Crystal; Space group; System; expt.; Functional; Remark; Result
β-CoAl; -; +2.25% uniaxial strain along [110]; -; r2SCAN; without LO-TO splitting; highest zone-center phonon frequency 357 cm-1
rock-salt CaS; Fm-3m; -; volume 23.03 Å³/atom (diffraction); LDA; -; volume 21.9 Å³/atom
zinc-blende InP; F-43m; -; volume 25.27 Å³/atom (diffraction); PBE+D3; -; volume 26.2 Å³/atom
Nb2WCN2; P3m1; -; -; PET-MAD-S 1.6 (machine-learned potential); without LO-TO splitting; highest zone-center phonon frequency 687 cm-1
cubic ZnS; -; -; volume 20.51 Å³/atom (diffraction); PET-OMat-S (machine-learned potential); -; volume 20.2 Å³/atom
γ-TiAl; P4/mmm; -; -; PBEsol; -; volume 15.8 Å³/atom
AgCuRu; P3m1; -; -; LDA; -; "density of states within about 0.2 eV of the Fermi level 0.910 states/eV per atom; mean Fermi velocity 4.093 10⁵ m/s; Drude plasma energy (mean over directions) 6.435 eV; Drude plasma energy (in the basal plane) 7.024 eV; Drude plasma energy (along c) 5.055 eV; resistivity times mean free path, ρλ (mean over directions) 6.598 10⁻¹⁶ Ω m²"
Ni3Si; Pm-3m; at 6 GPa; -; AM05; -; volume 10.1 Å³/atom
MoCu; P4/mmm; -; -; PBE; -; volume 13.8 Å³/atom
zinc-blende BP; F-43m; -3% biaxial strain in the (111) plane; unstrained BP (zincblende, F-43m): electron mass 0.67 m_e (300 K); GFN1-xTB (tight binding); -; mean electron effective mass 0.51 m_e
KCuTe; P4/nmm; -; -; LDA; doubtful; "mean electronic relative permittivity 8.443; long-wavelength refractive index (mean over directions) 2.906"
ZnCd3S4; P-43m; -; -; PBEsol; -; "transverse speed of sound in a polycrystal 2.099 km/s; elastic Debye temperature 246.2 K"